DFT results

We ran HISS on a neutral vacancy on the molybdenum sublattice in Mo2FeCsO8 in P-3m1 (36 atoms/cell) (remark: not the ground state) and found that its computed gap between filled and empty levels is 3.888 eV, its net spin moment of the cell is 15 μB and its largest spin moment on one atom is 4.208 μB.
We ran r2SCAN on paramontroseite VO2 in Pnma and found that its lattice constant a is 9.289 Å, its lattice constant b is 2.835 Å and its lattice constant c is 4.807 Å. Experiment gives it a = 9.446 Å (quoted from Muller and Joubert, on the paper's own axes).
When RbTlBr3 in R-3 is calculated with WC, the computed widest gap near the Fermi level is 1.595 eV and the computed gap between filled and empty levels is 0.892 eV.
We ran LDA on ordered RbAuSe0.5Te0.5 in Amm2 (remark: doubtful: the cells may differ in a second way, such as a distortion that only some of them made, so their differences needn't come from the stated change) and found that its computed band gap is 1.53 eV.
When a neutral Si vacancy (site 1 of 4) in CSi7 in P-4m2 (32-atom cell, C-rich) is calculated with r2SCAN, the defect formation energy is 3.25 eV.
When Mg2GeSiN4 in I-4 is calculated with PBEsol (remark: doubtful: it relaxed to a cell whose proportions differ from the given one's by over 8%), the volume is 11.2 Å³ per atom.
We ran HSEsol on In3PdTiZr11 in P4mm and found that its density of states within about 0.4 eV of the Fermi level is 0.826 states/eV per atom.
When a neutral interstitial lithium atom in ordered In0.875Al0.125P in Fmm2 (32-atom host supercell, chemical potentials taken from the elemental phases) is calculated with PET-OMat-S+D3(BJ) (machine-learned potential), the defect formation energy is -0.72 eV.